First-principles data

crystal  space group  method  computed band gap [eV]  experimental value
tetragonal RbPb<sub>2</sub>Br<sub>5</sub>  #140  MS2  3.23  optical gap 3.36 eV (tetragonal (NH4)Pb2Br5 type, powder, 300 K, diffuse reflectance UV-Vis)